Calculated properties

DFT-LDA run on C2InSeZr4 [P-6m2] finished: electronic density of states near the Fermi level (within about 0.2 eV) = 0.221 states/eV per atom
r2SCAN+rVV10 run on S4Te2Ti3 [P-3m1] finished: C33 = 40.26 GPa, C44 = 11.74 GPa, VRH Poisson's ratio = 0.234
r2SCAN meta-GGA run on AlCoSi [P21/m] finished: E_f = -0.38 eV atom⁻¹
HSE06 hybrid DFT run on Ge2LaO7Sc [C2] finished: volume = 13.7 Å³/atom
MACE-MPA-0 (machine-learned potential) run on RhSi2V5 [P-4m2] finished: C44 = 80.35 GPa, VRH Poisson's ratio = 0.299, longitudinal acoustic velocity (polycrystalline average) = 6.886 km s⁻¹, vt (polycrystal) = 3.688 km s⁻¹, Debye temperature from elastic wave velocities = 522.8 K
LAK run on GeLa2Ni2P [P-6m2] finished: E_f = -0.94 eV atom⁻¹
vdW-DF-C09 run on Cu5InTe [P4/mmm] finished: computed band gap Eg = 0.00 eV
r2SCAN meta-GGA run on AlB2-type B2Ti finished: length of lattice vector a = 3.025 Å, length of lattice vector c = 3.222 Å, mass per unit volume = 4.519 g/cc, mean nearest-neighbor separation = 1.956 Å, min. B–1NN distance = 1.747 Å, longest B bond length in the first coordination shell = 1.747 Å; vs lab value: a = 3.04, c = 3.23 Å (C32), density = 4.5 g/cm³ (whisker)
PET-OMat-S (machine-learned potential) run on CoInSi [P21/m] (remark: without LO-TO splitting) finished: highest optical phonon frequency at Γ = 400 cm⁻¹
AM05 run on Mg2HgZn3S6 [P3m1] (remark: doubtful: it includes the strain energy of another functional's geometry) finished: E_f = -0.83 eV atom⁻¹
PET-OMat-S (machine-learned potential) run on Mo4AlPt3 [Amm2] (remark: without LO-TO splitting) finished: highest optical phonon frequency at Γ = 304 cm⁻¹
MEAM (force field) run on FeNb5 [P4/mmm], biaxial ε∥ = +1.6%, (001) plane finished: volume = 17.0 Å³/atom
HSE06 hybrid DFT run on AlCu2InSe4 [I-4], biaxial ε∥ = +1.5%, (001) plane finished: volume = 23.6 Å³/atom
HISS run on Bi4MgO8 [P-1], biaxial ε∥ = -1%, (001) plane finished: volume = 14.8 Å³/atom
r2SCAN meta-GGA run on Ba2PbSSrTe3 [Pm] finished: highest Gamma-point phonon wavenumber of the calculated cell = 168.7 cm⁻¹, enthalpy of mixing ΔH_mix from the P2/m end members Ba2SrPbTe4 and Ba2SrPbS4 = 22.62 meV atom⁻¹
PET-OMAD-S+D3(BJ) (machine-learned potential) run on BrCl2OTa [C2/m] finished: volume = 22.6 Å³/atom
DFT (PBEsol) run on MoRhTaW [P4mm] finished: electronic density of states near the Fermi level (within about 0.2 eV) = 0.907 states/eV per atom, Fermi velocity averaged over the Fermi surface = 3.472 10⁵ m/s, Hill shear modulus = 91.83 GPa, modulus of elasticity (Hill average) = 247.6 GPa, C11 = 375.1 GPa, C12 = 242.1 GPa
HSE06+D3(BJ) run on CuSiO3 [Pmma], +3% uniaxial strain along [010] (remark: not the ground state) finished: volume = 11.4 Å³/atom; vs lab value: unstrained CuSiO3 (R-3): volume = 15.50 Å³/atom (diffraction)
r2SCAN meta-GGA run on Ca2H2Se [I4/mmm] finished: electron band mass = 0.50 mₑ
HSE06+BSE run on scheelite-type YVO4 [I41/a], +2% uniaxial strain along [001] finished: lowest direct exciton binding energy = 1.048 eV, photon energy of the first optically allowed exciton resonance = 3.759 eV, n_BSE(589 nm) = 2.258; vs lab value: unstrained YVO4 (tetragonal, I41/amd): refractive index = 2.1 (single crystal, average index)
r2SCAN meta-GGA run on AlSb2Ti6 [P-62m] finished: volume = 18.3 Å³/atom
DFT (PBEsol) run on C4HfNb2Ti [P2/m] finished: Debye temperature from elastic wave velocities = 723.0 K
DFT (PBEsol) run on WPt2Ni [P4/mmm] finished: computed band gap Eg = 0.00 eV
r2SCAN meta-GGA run on NScZr [P-6m2] finished: volume = 15.9 Å³/atom
optB88-vdW run on PdSnSe3 [C2/m] finished: volume = 27.7 Å³/atom
HSE06+BSE run on ordered Al0.8Ga0.2N [Immm], ε_biax = -3.6% in the (001) plane, all other strains zero finished: n_BSE(589 nm) = 2.286
DFT-LDA run on Mn [R-3m], biaxial ε∥ = +2%, (0001) plane finished: volume = 10.3 Å³/atom; vs lab value: unstrained Mn (I-43m): volume = 12.20 Å³/atom (diffraction)
r2SCAN+D3(BJ)-ATM run on K3Ta2AsO9 [P-3m1] finished: E_f = -2.47 eV atom⁻¹
DFT (PBEsol) run on N3PZn2 [Cmc21], ε_biax = +2% in the (010) plane, all other strains zero finished: softest optical mode frequency at q = 0 (negative if unstable) = 123.8 cm⁻¹, ⟨ε∞⟩ = 5.561, orientationally averaged refractive index in the long-wavelength limit = 2.358
HSE06 hybrid DFT run on ordered Cd0.2Zn0.8Se [R3m], ε_biax = -2.25% in the (0001) plane, all other strains zero finished: computed band gap Eg = 1.95 eV; vs lab value: Cd0.2Zn0.8Se (alloy, zincblende, F-43m): band gap = 2.37 eV (film, 300 K, spectroscopic ellipsometry)
LAK run on La2Mn2O3Se2 [I4/mmm] finished: total magnetic moment per atom = 0.00 Bohr magnetons per atom
r2SCAN+D3(BJ) run on YLuPBiO8 [I-4m2] (remark: doubtful) finished: orientationally averaged effective hole mass (harmonic average) = 6.364 mₑ